Simulation summary

tetragonal NbGaSr3O7 in I4mm, under biaxial strain of -1% in the (001) plane by PBEsol → volume 13 Å³ per atom
orthorhombic NbPb2LaO6 in Pmm2 by SevenNet-0+D3(BJ) (machine-learned potential) → lowest optical phonon at the zone centre (negative if imaginary) -121.5 cm⁻¹
trigonal AlGaP2 in P3m1, ε_[11-20] = +0.75%, uniaxial by PET-OMat-S (machine-learned potential) → energy relative to the unstrained cell 0.451 meV/atom, uniaxial stress, positive in tension 0.922 GPa
rhombohedral InSbNi2O6 in R3 by PBEsol → lattice constant a 5.204 Å, lattice constant c 13.98 Å, density 6.837 g/cm³, mean distance to the nearest neighbour 2.019 Å, shortest distance from In to its first shell of neighbours 2.114 Å, longest distance from In to its first shell of neighbours 2.268 Å [experiment: a = 5.217, c = 14.017 Å (trigonal corundum-related Ni3TeO6 type, 295 K, hexagonal setting, X-ray powder diffraction)]
trigonal WHfN2 in P-3m1, under biaxial strain of -0.5% in the (10-10) plane by PBEsol → lattice constant c 5.806 Å, density 15.25 g/cm³, mean distance to the nearest neighbour 2.202 Å, shortest distance from W to its first shell of neighbours 2.186 Å, longest distance from W to its first shell of neighbours 2.187 Å, strain normal to the (10-10) plane 0.402 %
cubic strontium tin oxide in Pm-3m, ε_[001] = +1%, uniaxial by rev-vdW-DF2 → energy relative to the unstrained cell 1.003 meV/atom, uniaxial stress, positive in tension 2.266 GPa
cubic TiHfEu2O6 in Fm-3m by PBE+U → energy of formation -3.6 eV per atom
orthorhombic MnInSrO4 in Pnma by PBE+U → largest spin moment on one atom 2.170 μB
monoclinic Al3CuCo2Ru2 in P2/m, under biaxial strain of +1.5% in the (001) plane by PBE → longest distance from Co to its first shell of neighbours 2.553 Å, strain normal to the (001) plane -1.572 %
3C-carborundum in F-43m by GLLB-SC → mean electron mass 0.31 electron masses [experiment: electron mass 0.31 m_e (zincblende)]
Tl5Sb4Bi in I-4m2 by r2SCAN+SOC (remark: doubtful: it includes the strain energy of another functional's geometry) → energy of formation 0.1 eV per atom
monoclinic PdPt3SiGe3 in Pm by r²SCAN → theoretical band gap 0.0 eV
cubic perovskite caesium lead triiodide, external pressure of 1 GPa by PET-OMAD-S+D3(BJ) (machine-learned potential) → volume 44 Å³ per atom [experiment: CsPbI3 (Pnma) at ambient pressure: volume 47.46 Å³/atom (295 K, diffraction)]
rhombohedral Pt4Co2Fe in R-3m by PBEsol → net moment 1.1 μB per atom
tetragonal TiZrHf2O8 in I-42m, ε_[110] = -1%, uniaxial by r²SCAN → lattice constant a 5.013 Å, lattice constant c 10.41 Å, density 7.926 g/cm³, mean distance to the nearest neighbour 1.971 Å, shortest distance from Ti to its first shell of neighbours 1.848 Å, longest distance from Ti to its first shell of neighbours 1.869 Å
wurtzite InSb in P63mc by SevenNet-l3i5 (machine-learned potential) → volume 37 Å³ per atom [experiment: InSb (F-43m): volume 33.98 Å³/atom (diffraction)]